Computed values

| Compound | Symmetry | System | Functional | Remark | Result | experiment |
|---|---|---|---|---|---|---|
| corundum-type Ti2O3 | - | Ge incorporated on the Ti sublattice, sublattice concentration 1/16 | DFT (LDA) | doubtful: it includes the strain energy of another functional's geometry | ΔE_sub 4.92 eV | - |
| ScSbTe | I4/mmm, no. 139 | Br incorporated on the Te sublattice, sublattice concentration 1/10 | hybrid DFT (HSE06) | doubtful | ΔE_sub -0.58 eV | - |
| orthorhombic Cu2GeSe3 | - | (010) surface plane, slab thickness = 17.5 Å | DFT (LDA) | - | E_vac − E_F 5.02 eV | - |
| ScZr3In3 | P63/m | - | DFT (r2SCAN) | - | a 8.619 Å; unit-cell parameter c 4.949 Å; density ρ 6.917 g cm⁻³; mean nearest-neighbor separation 2.981 Å; minimum interatomic distance 2.951 Å | - |
| barium hafnium phosphide BaHfP2 | R-3m, no. 166 | (11-20) surface plane, slab thickness = 7.8 Å | hybrid DFT (HSE06) | - | theoretical electronic band gap 0.88 eV | - |
| Y2CuO4 | Cmce | (110) surface, 4.9 Å film | DFT (PBEsol) | - | surface formation energy 1.65 J m⁻² | - |
| Ca-La-Pt-Sn compound CaLaPt4Sn2 | P-6m2, no. 187 | Cd incorporated on the Sn sublattice, sublattice concentration 1/8 | DFT (PBEsol) | - | ΔE_sub 0.71 eV | - |
| Pb2OF2 | P42/nmc | (100) surface, 16.3 Å film | r²SCAN+rVV10 | - | electron affinity 3.09 eV | - |
| Zn5Hg2S6Se | P1, no. 1 | neutral vacant Hg site (next to 2 S and 2 Se), 28-atom supercell, referenced to the pure elements | DFT (PBEsol) | - | E_form 2.09 eV | - |
| strontium ruthenium phosphide SrRuP | P4/nmm, no. 129 | neutral Ru self-interstitial, 24 atoms per supercell | DFT (r2SCAN) | - | max. displacement of host atoms 0.061 Å | - |
| hafnium platinum germanide HfPtGe | P-62m, no. 189 | - | hybrid DFT (HSE06) | doubtful: it includes the strain energy of another functional's geometry | formation energy -1.02 eV atom⁻¹ | - |
| GeSe | P63/mmc, no. 194 | - | DFT (r2SCAN) | - | volume per atom 22.5 Å3/atom | GeSe (Pnma): volume 22.57 Å³/atom (diffraction) |
| CaRhSb2 | P4/nmm | - | v2-sregTM | doubtful | electronic density of states near the Fermi level (within about 0.2 eV) 0.700 states/eV per atom | - |
| zirconium tantalum molybdenum carbide Zr2TaMoC4 | P2/m, no. 10 | - | rMS-RPBEl | - | theoretical electronic band gap 0.00 eV | - |
| TiNb2Ru6Al3 | I4/mmm | neutral Ru-on-Nb antisite, 24-atom cell | DFT (PBEsol) | - | electronic density of states near the Fermi level (within about 0.4 eV) 0.523 states/eV per atom | - |
| Ru-Rh compound Ru4Rh3 | P63/m, no. 176 | neutral vacant Rh site, 28 atoms per supercell | hybrid DFT (HSE06) | - | electronic density of states near the Fermi level (within about 0.4 eV) 0.779 states/eV per atom | - |